DFT results

[PBEsol] MnP-type iron monophosphide, Te-for-P substitution (TeP), (001)-oriented, in-plane biaxial strain of +4.5%, 1 of 16 sites doped: a-axis lattice constant = 5.328 angstrom, lattice parameter b = 3.140 angstrom, cell length c = 5.617 angstrom, mean distance between the dopant and its 6 nearest neighbours = 2.460 angstrom, volumetric strain based on volume per atom = 1.289 %
[PBEsol] Ni6InAs (P4/mmm, no. 123): a-axis lattice constant = 3.613 angstrom, cell length c = 7.195 angstrom
[PBEsol] SrSi2 (strontium disilicide) (P4332, no. 212): a-axis lattice constant = 6.486 angstrom, calculated density = 3.501 g/cm³, mean nearest-neighbor separation = 2.659 angstrom, min. internuclear distance = 2.376 angstrom; vs measured: a = 6.535 Å (SrSi2 type, cubic), density 3.35 g/cm³ (cubic)
[PBEsol] MgZn7O8 (Amm2, no. 38), N-for-O substitution (NO) (site 3 of 5), 12.5% N doping: a-axis lattice constant = 3.172 angstrom, lattice parameter b = 12.88 angstrom, cell length c = 9.220 angstrom, mean distance between the dopant and its 4 nearest neighbours = 1.966 angstrom, volumetric strain based on volume per atom = -0.054 %
[PBE] Ga2Al5 (R-3m, no. 166), Pb-for-Al substitution (PbAl) (site 2 of 3), 20% Pb doping: a-axis lattice constant = 3.162 angstrom, cell length c = 48.59 angstrom, mean distance between the dopant and its 12 nearest neighbours = 3.253 angstrom, volumetric strain based on volume per atom = 17.82 %
[PBE] Pb3S2Se (Cmmm), In substituting for Pb (site 2 of 4), 16.7% In: a-axis lattice constant = 6.060 angstrom, lattice parameter b = 18.19 angstrom, cell length c = 5.997 angstrom, mean distance between the dopant and its 6 nearest neighbours = 2.998 angstrom, volumetric strain based on volume per atom = -2.029 %
[PBEsol] SrCu2Sb2 (P4/nmm, no. 129): a-axis lattice constant = 4.524 angstrom, cell length c = 10.66 angstrom; vs measured: a = 4.516, c = 10.901 Å (CaBe2Ge2-type tetragonal, 300 K, powder XRD)
[PBEsol] InGaAlAs3 (P3m1, no. 156): a-axis lattice constant = 4.114 angstrom, cell length c = 10.08 angstrom, calculated density = 4.904 g/cm³, mean nearest-neighbor separation = 2.483 angstrom, min. internuclear distance = 2.453 angstrom